First-principles data

[r2SCAN+D3(BJ)] ordered In0.625Ga0.375Te0.25Se0.75 (space group P1, triclinic), Pb substitutional on In (Pb_In) (site 1 of 5), 1 out of 10: lattice constant a = 4.030 Å, lattice constant b = 8.765 Å, lattice constant c = 13.87 Å, mean distance from the doped site to its 4 nearest neighbours = 2.852 Å, change in volume per atom = 1.157 %
[DFT-PBEsol] CuFe2Ge2 (space group Pmma, orthorhombic) (remark: doubtful): lattice constant a = 4.862 Å, lattice constant b = 3.875 Å, lattice constant c = 6.685 Å; vs expt.: a = 4.977, b = 3.966, c = 6.791 Å (295 K, powder X-ray diffraction, on the paper's own axes)
[DFT (r2SCAN)] Ca2RuZn3 (space group R-3m, rhombohedral), Sr substitutional on Ca (Sr_Ca), 1 out of 8: lattice constant a = 5.476 Å, lattice constant c = 13.07 Å, mean distance from the doped site to its 16 nearest neighbours = 3.252 Å, change in volume per atom = 1.381 %
[hybrid DFT (HSE06)] Ba2CaPd3O6 (space group Fmmm), Bi substituting for Pd (site 2 of 2), 1 in 6: lattice constant a = 9.129 Å, lattice constant b = 11.75 Å, lattice constant c = 15.11 Å, mean distance from the doped site to its 4 nearest neighbours = 2.337 Å, change in volume per atom = 7.072 %
[r2SCAN+D3(BJ)] ordered In0.25Ga0.75Se (space group Pmm2, orthorhombic), I substitutional on Se (I_Se) (site 2 of 4), 1 out of 16: lattice constant a = 3.848 Å, lattice constant b = 16.42 Å, lattice constant c = 6.662 Å, mean distance from the doped site to its 3 nearest neighbours = 2.903 Å, change in volume per atom = 1.646 %
[DFT (r2SCAN)] In3PSb2 (space group P3m1, trigonal), Se substitutional on P (Se_P) (site 2 of 2), 1 out of 6: lattice constant a = 4.516 Å, lattice constant c = 21.99 Å, mean distance from the doped site to its 4 nearest neighbours = 2.836 Å, change in volume per atom = 1.167 %
[DFT (r2SCAN)] Pt3Si (space group C2/m, monoclinic), Au substitutional on Pt (Au_Pt) (site 1 of 3), 1 out of 24: lattice constant a = 7.706 Å, lattice constant b = 7.872 Å, lattice constant c = 5.399 Å, mean distance from the doped site to its 2 nearest neighbours = 2.566 Å, change in volume per atom = 0.630 %
[r2SCAN+D3(BJ)] SbTe (space group P-3m1, trigonal): lattice constant a = 4.299 Å, lattice constant c = 24.11 Å; vs expt.: a = 4.26, c = 23.9 Å (BiSe type)
[DFT (r2SCAN)] MoB (space group C2/c, monoclinic), Ru substitutional on Mo (Ru_Mo), 1 out of 14: lattice constant a = 3.137 Å, lattice constant b = 8.506 Å, lattice constant c = 3.077 Å, mean distance from the doped site to its 7 nearest neighbours = 2.330 Å, change in volume per atom = -0.342 %
[DFT (r2SCAN)] Si3C (space group Cmcm, orthorhombic): lattice constant a = 7.051 Å, lattice constant b = 9.916 Å, lattice constant c = 3.402 Å, density = 2.688 g/cm³, mean distance to the nearest neighbour = 1.935 Å, shortest distance between two atoms = 1.916 Å
[DFT (r2SCAN)] Cu6Zn5Ge (space group P2/m), Ni substituting for Cu (next to 4 Cu, 2 Ge and 6 Zn), 1 in 12: lattice constant a = 4.316 Å, lattice constant b = 5.501 Å, lattice constant c = 6.557 Å, mean distance from the doped site to its 12 nearest neighbours = 2.608 Å, change in volume per atom = -0.822 %
[DFT-PBEsol] La6CoTe2 (space group P31m, trigonal): lattice constant a = 8.680 Å, lattice constant c = 3.936 Å